DFT results

compound, symmetry, system, observed, theory, remark, result
LuMgPd2, #225, -, -, r²SCAN, -, ρ(300 K) 8.8 μΩ cm
MgHg2TeO6, #148, -, -, r²SCAN, -, atomic volume 12.0 A^3/atom
Ca4(SeO3)Se3, R3m, -, -, optB86b-vdW, -, atomic volume 20.3 A^3/atom
Sc3PbN, Pm-3m, -, -, PBEsol, -, ξ0 (clean limit) 435 nm; λ × mean-squared phonon energy 371 meV²; spread of SC gap Δ(k) over the FS 106 %; London magnetic penetration depth of the defect-free crystal 68 nm; Allen–Dynes logarithmic average frequency 23.2 meV
CsCl-type RbH, -, -, "RbH (Fm-3m): band gap = 4.91 eV (powder, optical transmission)", HSE06, -, calculated E_gap 3.28 eV
ThC4, #12, -, -, r²SCAN, -, lowest optical phonon frequency 66 cm-1; maximum zone-center phonon frequency without the nonanalytic correction 1581 cm-1; root-mean-square vibrational frequency 806 cm-1
stannite-type Cu2CdSiTe4, -, -, -, HSE06, -, atomic volume 28.3 A^3/atom
Na3ScF6, #14, -, volume = 13.20 Å³/atom (diffraction), r²SCAN+rVV10, -, atomic volume 12.7 A^3/atom
BaHAt, #187, -, -, r²SCAN+rVV10, -, ρ 6.28 g cm⁻³; E_compound − E_competing phases 47 meV/atom
CaMgAg2, #225, -, -, r²SCAN, -, width of the spectral range with hyperbolic behavior 0.00 eV; C* value in CIELAB colour space 3; CIELAB L* 95; colour coordinate a* 0.00; b* 3; minimum plasma energy over polarizations 6.57 eV
ZrCoAl, Cmcm, -, -, PBE, -, enthalpy of formation -0.49 eV atom⁻¹
(H3O)LiSO4, #1, -, -, r²SCAN, -, atomic volume 10.3 A^3/atom
Cs2HfI6, #164, -, -, r²SCAN+rVV10, -, CBM effective mass 1.92 mₑ
PbSiP, P-3m1, -, -, optB86b-vdW, -, ρ 6.12 g cm⁻³; E_compound − E_competing phases 27 meV/atom; Fermi-level density of states 0.24 per eV per atom
rutile PbO2, -, -, "density = 9.375 g/cm³ (plattnerite, given as specific gravity)", rev-vdW-DF2, -, ρ 9.09 g cm⁻³; E_compound − E_competing phases -12 meV/atom; Fermi-level density of states 0.09 per eV per atom
Ce2AsON, #119, -, -, r²SCAN, -, calculated E_gap 0.37 eV
SmTh, #227, -, -, r²SCAN, 4f moments left out, net magnetic moment μ 0.00 μB/atom
MgAgCd, #107, -, -, PBEsol, -, atomic volume 18.5 A^3/atom
Yb2CdPb, #123, -, -, r²SCAN, -, net magnetic moment μ 0.00 μB/atom
3R delafossite YCuO2, -, "temperature: 300, grain: 20", -, r²SCAN, -, "lattice thermal conductivity along the most conductive direction at room temperature (BTE, r2SCAN) 23.22 W m-1 K-1; κL (avg., isotopically pure, 300 K, r2SCAN-BTE) 20.12 W m-1 K-1; four-phonon scattering rate of heat-carrying phonons normalized to their total rate at room temperature (Boltzmann equation, r2SCAN functional) 17 %; phonon mean free path at 50% cumulative lattice thermal conductivity at room temperature (BTE, r2SCAN) 130.4 nm"
RbLiCl2, #122, -, -, r²SCAN+rVV10, -, calculated E_gap 5.56 eV
NaBa2AgO4, #139, -, -, r²SCAN+rVV10, -, enthalpy of formation -1.94 eV atom⁻¹
MgTe, Fm-3m, -, MgTe (phase not stated): formation enthalpy = -50 kcal/mol (298 K), HSE06, -, enthalpy of formation -0.97 eV atom⁻¹
SnMoO4, P213, -, -, HSE06, -, calculated E_gap 3.83 eV
SiHBr, Pmmn, -, -, the Bethe-Salpeter equation (on r²SCAN's bands), -, lowest singlet exciton binding energy from the Bethe–Salpeter equation 0.987 eV; energy offset ΔE of the lowest optically bright exciton from the lowest singlet state 2 meV; total oscillator strength of the first bright excitonic transition 2.44 per nm³; oscillator strength of the first bright exciton along its strongest polarization direction 7.3 per nm³; singlet–triplet exchange splitting of the lowest exciton 218.5 meV
CsVF6, R-3m, -, -, the Bethe-Salpeter equation (on r²SCAN's bands), -, total oscillator strength of the first bright excitonic transition 0.88 per nm³; singlet–triplet exchange splitting of the lowest exciton 414.5 meV; lowest singlet exciton binding energy from the Bethe–Salpeter equation 3.827 eV; energy offset ΔE of the lowest optically bright exciton from the lowest singlet state 1331 meV
AgPb2CdO6, #65, -, -, r²SCAN, -, calculated E_gap 0.00 eV
CaNiAl9, #194, -, -, r²SCAN, -, "intraband plasma energy at the r2SCAN level 4.75 eV; electrical resistivity of a square nanowire 8 nm wide at room temperature (r2SCAN) 29.0 μΩ cm; electrical resistivity due to phonon scattering at 77 K, calculated with Ziman's formula and the r2SCAN functional 2.15 μΩ cm; temperature coefficient of the phonon-limited resistivity at room temperature in r2SCAN 0.383 % per K; Drude momentum relaxation time at room temperature calculated with r²SCAN 13.3 fs; resistivity anisotropy ρ_max/ρ_min 1.21"
RbBr2Cl, #160, -, -, "r²SCAN+rVV10 with independent particles and HSE06's gap, where absorption reaches 1 per μm", "by direct transitions alone, 0.31 eV above the indirect gap", threshold energy hν for an absorption coefficient of 1 per micron 3.50 eV
Sc2NF2, #164, -, -, PBEsol, -, "e-ph-limited resistivity at room temperature, minimised over current direction 16.16 μΩ cm; resistivity anisotropy ρ_max/ρ_min 333.03; phonon contribution to the electrical resistivity at 77 K (Ziman formula) 1.25 μΩ cm; phonon-limited (1/ρ)(dρ/dT) at room temperature 0.45 % per K; τ_Drude(300 K) 13.0 fs; ħω_p (PBEsol) 3.94 eV"
Ca4Ir7As6, Im-3m, -, -, r²SCAN, -, enthalpy of formation -0.74 eV atom⁻¹
CaAlSiH, #129, -, -, r²SCAN, -, ρ 2.35 g cm⁻³; E_compound − E_competing phases 11 meV/atom; atomization energy per atom 3.63 eV atom⁻¹; Fermi-level density of states 0.04 per eV per atom